Simulation summary

With r2SCAN meta-GGA, we obtain for the Co_Ru defect in YRuIn3 (Pm-3m, cubic) (1 in 6) a unit-cell parameter a of 6.823 angstrom, a mean distance between the dopant and its 8 nearest neighbours of 2.815 angstrom and a relative variation of the volume per atom of -0.439 %.

With r2SCAN+D3(BJ), we obtain for Ta2W2O11 (R-3m) a unit-cell parameter a of 5.644 angstrom, a length of lattice vector c of 25.19 angstrom, a mass density of 6.492 g/cm3, a mean nearest-neighbor separation of 1.811 angstrom and an average spacing between neighboring layers of 8.396 angstrom.

With DFT (PBEsol), we obtain for Pb4Cd2SnTe7 (Cm, monoclinic) a unit-cell parameter a of 7.719 angstrom, a b-axis length of 4.455 angstrom and a length of lattice vector c of 25.50 angstrom.

Calculations on Bi substituting for S (next to 3 Pt) in a sheet of VPt3S2Se6 (1 in 6) with r2SCAN meta-GGA yield a unit-cell parameter a of 3.619 angstrom, a b-axis length of 12.34 angstrom, a height difference Δz between the highest and lowest atoms of 3.180 angstrom, a mean distance between the dopant and its 3 nearest neighbours of 2.720 angstrom and a relative change in area per atom of 0.888 %.

Calculations on Pt2PdNi3 (C2, monoclinic) with DFT (PBEsol) yield a unit-cell parameter a of 4.534 angstrom, a b-axis length of 7.944 angstrom and a length of lattice vector c of 4.509 angstrom.

With r2SCAN meta-GGA, we obtain for Y6CuBi2 (P31m, trigonal) a unit-cell parameter a of 8.400 angstrom and a length of lattice vector c of 4.191 angstrom.

With r2SCAN meta-GGA, we obtain for the Li_W defect in tungsten diphosphide (WP2) (Cmc21, orthorhombic) (1 in 12) a unit-cell parameter a of 3.171 angstrom, a b-axis length of 11.23 angstrom, a length of lattice vector c of 4.999 angstrom, a mean distance between the dopant and its 7 nearest neighbours of 2.532 angstrom and a relative variation of the volume per atom of 0.364 %.

With r2SCAN meta-GGA, we obtain for the K_Cs defect in Cs2MoF6 (P-3m1, trigonal) (1 in 6) a unit-cell parameter a of 6.249 angstrom, a length of lattice vector c of 4.972 angstrom, a mean distance between the dopant and its 12 nearest neighbours of 3.098 angstrom and a relative variation of the volume per atom of -1.644 %.

With r2SCAN meta-GGA, we obtain for Cl substituting for N (site 4 of 4) in Hf5TiN6 (P2/m) (1 in 12) a unit-cell parameter a of 5.577 angstrom, a b-axis length of 3.215 angstrom, a length of lattice vector c of 7.876 angstrom, a mean distance between the dopant and its 6 nearest neighbours of 2.519 angstrom and a relative variation of the volume per atom of 4.214 %.

With DFT (PBEsol), we obtain for the Ga_Co defect (site 1 of 2) in Fe5Co3 (P4/mmm, tetragonal) (1 in 12) a unit-cell parameter a of 5.622 angstrom, a length of lattice vector c of 2.804 angstrom, a mean distance between the dopant and its 8 nearest neighbours of 2.474 angstrom and a relative variation of the volume per atom of 0.531 %.

With r2SCAN meta-GGA, we obtain for the Sn_As defect (site 1 of 3) in Al6PAs5 (C222, orthorhombic) (1 in 10) a unit-cell parameter a of 5.653 angstrom, a b-axis length of 17.25 angstrom, a length of lattice vector c of 5.665 angstrom, a mean distance between the dopant and its 4 nearest neighbours of 2.622 angstrom and a relative variation of the volume per atom of 2.407 %.

Calculations on the Zn_Ni defect in cubic perovskite strontium nickelate (1 in 8) with r2SCAN meta-GGA yield a unit-cell parameter a of 3.817 angstrom, a mean distance between the dopant and its 6 nearest neighbours of 1.989 angstrom and a relative variation of the volume per atom of 1.232 %.

With r2SCAN meta-GGA, we obtain for Tl substituting for Al (13-fold site) in Mn2FeAl3 (P4/mmm) (1 in 12) a unit-cell parameter a of 2.883 angstrom, a length of lattice vector c of 9.774 angstrom, a mean distance between the dopant and its 13 nearest neighbours of 2.760 angstrom and a relative variation of the volume per atom of 4.310 %.

With r2SCAN meta-GGA, we obtain for Mg2OS (Pmmn) a unit-cell parameter a of 3.526 angstrom, a b-axis length of 3.994 angstrom and a length of lattice vector c of 7.872 angstrom.

Calculations on the Mn_W defect in tungsten diarsenide (WAs2) (C2/m, monoclinic) (1 in 12) with r2SCAN meta-GGA yield a unit-cell parameter a of 9.110 angstrom, a b-axis length of 3.363 angstrom, a length of lattice vector c of 7.685 angstrom, a mean distance between the dopant and its 11 nearest neighbours of 2.829 angstrom and a relative variation of the volume per atom of 0.347 %.

With r2SCAN meta-GGA, we obtain for Rb2CoF6 (Fm-3m, cubic) a unit-cell parameter a of 8.485 angstrom, a mass density of 3.739 g/cm3, a mean nearest-neighbor separation of 2.109 angstrom and an average distance from Rb to its 12 nearest neighbors of 3.012 angstrom. Experimentally, it has a = 8.46 Å (diffraction).

With r2SCAN meta-GGA, we obtain for Ti3Ir2NiAl3 (P-62m, hexagonal) a unit-cell parameter a of 7.113 angstrom and a length of lattice vector c of 3.018 angstrom.

Calculations on N substituting for Se (next to 1 Ga and 3 Ni) in Ni5GaSe8 (I-4m2) (1 in 16) with r2SCAN meta-GGA yield a unit-cell parameter a of 7.038 angstrom, a length of lattice vector c of 9.972 angstrom, a mean distance between the dopant and its 4 nearest neighbours of 2.023 angstrom and a relative variation of the volume per atom of -4.290 %.

With r2SCAN meta-GGA, we obtain for In3Ga4PAs6 (Cm, monoclinic) a unit-cell parameter a of 17.99 angstrom, a b-axis length of 4.117 angstrom, a length of lattice vector c of 10.08 angstrom and a lattice parameter β (conventional cell) of 112.0 degrees.

With r2SCAN meta-GGA, we obtain for the Si_B defect in Li2BF5 (Fddd, orthorhombic) (1 in 4) a unit-cell parameter a of 7.441 angstrom, a b-axis length of 7.448 angstrom, a length of lattice vector c of 11.67 angstrom, a mean distance between the dopant and its 4 nearest neighbours of 1.666 angstrom and a relative variation of the volume per atom of 3.361 %.

Calculations on the Pd_As defect in tetragonal Cu3AsS4 (1 in 4) with DFT (PBEsol) yield a unit-cell parameter a of 5.234 angstrom, a length of lattice vector c of 10.36 angstrom, a mean distance between the dopant and its 4 nearest neighbours of 2.291 angstrom and a relative variation of the volume per atom of -0.458 %.

Calculations on the Co_Ge defect in orthorhombic germanium monoselenide (1 in 16) with r2SCAN+rVV10 yield a unit-cell parameter a of 11.01 angstrom, a b-axis length of 3.798 angstrom, a length of lattice vector c of 4.543 angstrom, a mean distance between the dopant and its 3 nearest neighbours of 2.359 angstrom and a relative variation of the volume per atom of -0.203 %.

Calculations on SrCa2O3 (P-3m1, trigonal) with r2SCAN meta-GGA yield a unit-cell parameter a of 3.483 angstrom and a length of lattice vector c of 8.556 angstrom.

Calculations on Mn substituting for Fe (site 2 of 5) in Fe5Co2Ni (R3m) (1 in 20) with r2SCAN meta-GGA yield a unit-cell parameter a of 4.020 angstrom, a length of lattice vector c of 19.76 angstrom, a mean distance between the dopant and its 8 nearest neighbours of 2.497 angstrom and a relative variation of the volume per atom of 0.559 %.

With r2SCAN meta-GGA, we obtain for Li substituting for Mo in A15 Mo3Ge (Pm-3n) (1 in 24) a unit-cell parameter a of 4.932 angstrom, a mean distance between the dopant and its 14 nearest neighbours of 2.846 angstrom and a relative variation of the volume per atom of -0.495 %.

Calculations on the W_Ti defect in Ti2PtNiCu2Al2 (P-4m2, tetragonal) (1 in 8) with DFT (PBEsol) yield a unit-cell parameter a of 4.204 angstrom, a length of lattice vector c of 6.091 angstrom, a mean distance between the dopant and its 14 nearest neighbours of 2.775 angstrom and a relative variation of the volume per atom of 0.108 %.

Calculations on the Se_S defect (site 1 of 3) in Y3CuSiS7 (P63, hexagonal) (1 in 28) with r2SCAN meta-GGA yield a unit-cell parameter a of 9.896 angstrom, a length of lattice vector c of 5.729 angstrom, an avg. dopant–NN distance of 2.225 angstrom and a relative variation of the volume per atom of 0.638 %.

With r2SCAN meta-GGA, we obtain for the Si_Ge defect in Pd6Ge2As (P31m, trigonal) (1 in 12) a unit-cell parameter a of 6.802 angstrom, a length of lattice vector c of 3.391 angstrom, a mean distance between the dopant and its 9 nearest neighbours of 2.567 angstrom and a relative variation of the volume per atom of -0.251 %.

Calculations on TaW (P4/nmm, tetragonal) with r2SCAN meta-GGA yield a unit-cell parameter a of 3.209 angstrom and a length of lattice vector c of 6.537 angstrom.

With r2SCAN+D3(BJ), we obtain for the Cd_Ga defect in gallium(II) sulfide (GaS) (R-3m, rhombohedral) (1 in 14) a unit-cell parameter a of 3.629 angstrom, a length of lattice vector c of 22.84 angstrom, a mean distance between the dopant and its 4 nearest neighbours of 2.527 angstrom and a relative variation of the volume per atom of 0.581 %.

With r2SCAN meta-GGA, we obtain for SrZnGa (P63/mmc, hexagonal) a unit-cell parameter a of 4.440 angstrom, a length of lattice vector c of 8.872 angstrom, a mass density of 4.883 g/cm3, a mean nearest-neighbor separation of 2.839 angstrom and a minimum interatomic distance of 2.564 angstrom.

Calculations on Zr4AuGaN2 (P-6m2, hexagonal) with r2SCAN meta-GGA yield a unit-cell parameter a of 3.287 angstrom and a length of lattice vector c of 13.95 angstrom.